Crystal  Space group  Functional  Computed band gap [eV]  experiment
Bi2Ge3Te6  R-3m, No. 166  HSE06  0.9  band gap 0.24 eV (0 K, intrinsic conductivity against temperature)
Cu2FeInS4 (copper iron indium sulfide)  I-42m, No. 121  HSE06  1.4  -